Formula & Space group & Case & experimental value & Functional & Remark & Result \\
\hline
tetragonal AlAsS2Se2 & P-4, #81 & uniaxial [110] strain of +2%, laterally clamped & - & HSE06@PBE & - & calculated lowest direct bandgap 2.009 eV \\
W3CrO12 & P4/mmm & - & - & GGA-PBE & - & volume per atom 13.6 Å3/atom \\
tetragonal Ni9PtFe2 & P4/mmm, #123 & uniaxial strain ε = +2% along [100] & - & LDA & - & net magnetic moment μ 0.95 μB/atom \\
tetragonal Al3Ga2In2P7 & I-4m2, #119 & uniaxial strain ε = -2% along [001] & - & SevenNet-l3i5 (machine-learned potential) & - & E_strain 1.978 meV per atom; uniaxial stress (tension positive) -1.379 GPa \\
cubic Co2SiO4 & Fd-3m, #227 & under biaxial strain of +1.6% in the (110) plane & unstrained Co2SiO4 (Pnma): volume 10.62 Å³/atom (diffraction) & PET-OMat-S (machine-learned potential) & - & volume per atom 10.0 Å3/atom \\
trigonal Zn2CdS2Se & P3m1, #156 & under biaxial strain of -1.2% in the (0001) plane & - & MACE-MPA-0+D3(BJ) (machine-learned potential) & - & E_strain 2.189 meV per atom; average in-plane normal stress (+ tensile, − compressive) -1.332 GPa \\
trigonal AlIn2SbAs2 & P3m1, #156 & - & - & MACE-MPA-0 (machine-learned potential) & - & ΔEf -0.21 eV per atom \\
HFeO2 & P-1 & - & HFeO2 (Cmc21): volume 9.31 Å³/atom (diffraction) & GGA-PBEsol & - & volume per atom 8.7 Å3/atom \\
hexagonal SrKCO3F & P-6m2, #187 & uniaxial strain ε = +1.5% along [0001] & - & GGA-PBEsol & doubtful & mh* (harmonic average over directions) 1.781 m0 \\
WC-type VN & - & - & - & PET-OMat-S (machine-learned potential) & - & second-order elastic constant C44 223.5 GPa \\
cubic TiF & Fm-3m, #225 & at 10 GPa & - & MACE-MPA-0 (machine-learned potential) & - & enthalpy with the P42/mmc phase taken as zero 316.0 meV per atom \\
Al4PAs2Sb & R3m & -0.5% uniaxial strain along [0001] & - & MACE-MPA-0 (machine-learned potential) & - & E_strain 0.207 meV per atom; uniaxial stress (tension positive) -0.556 GPa \\
tetragonal MoW3O12 & P4/mmm, #123 & - & - & r²SCAN & doubtful & electron effective mass 0.25 m0 \\
Na3LiAl4O8 & C2 & on the lattice of LiCu3Al4O8 & - & HSEsol & - & calculated lowest direct bandgap 5.819 eV \\
δ-MoN & P63mc & - & - & PW91 & doubtful: the average over energy may be far from the value at the Fermi level itself, and can even change the other way & electronic density of states near the Fermi level (within about 0.4 eV) 0.406 states/eV per atom \\
GaAgSSe & - & sheet & - & PET-OMat-S (machine-learned potential) & - & frequency of the lowest Γ-point optical mode (negative values denote imaginary frequencies) 26.90 1/cm \\
hexagonal La3BaP3S & P-6m2, #187 & - & - & PET-OMat-S (machine-learned potential) & without LO-TO splitting & ω_max(Γ) 257 1/cm \\
cubic RbCsO & F-43m, #216 & -1.5% (001) biaxial strain, out-of-plane dimension fixed & - & GGA-PBEsol & doubtful & mh* (harmonic average over directions) 2.180 m0 \\
tetragonal IrRuGeSi & P4mm, #99 & under biaxial strain of -1% in the (001) plane & - & SevenNet-l3i5 (machine-learned potential) & - & E_strain 2.149 meV per atom; average in-plane normal stress (+ tensile, − compressive) -2.446 GPa \\
h-BN & P63/mmc & -1.6% uniaxial strain along [1-100] & - & rVV10 & - & E_strain 6.146 meV per atom; uniaxial stress (tension positive) -13.46 GPa \\
tetragonal AlMo2Ir & P4/mmm, #123 & - & - & LDA & - & electronic density of states near the Fermi level (within about 0.2 eV) 0.719 states/eV per atom; mean magnitude of the group velocity on the Fermi surface 2.770 10⁵ m/s \\
orthorhombic Zn4AgMn3 & Cmmm, #65 & - & - & LDA & - & calculated energy band gap 0.00 eV \\
hexagonal WC & P-6m2 & -3% biaxial strain in the (0001) plane & - & GGA-PBE & - & electronic density of states near the Fermi level (within about 0.2 eV) 0.127 states/eV per atom; E_strain 55.92 meV per atom; average in-plane normal stress (+ tensile, − compressive) -29.83 GPa \\
AlN & - & - & AlN (F-43m): highest zone-centre phonon 646 cm⁻¹ (film, infrared spectroscopic ellipsometry) & GGA-PBE & without LO-TO splitting & ω_max(Γ) 706 1/cm \\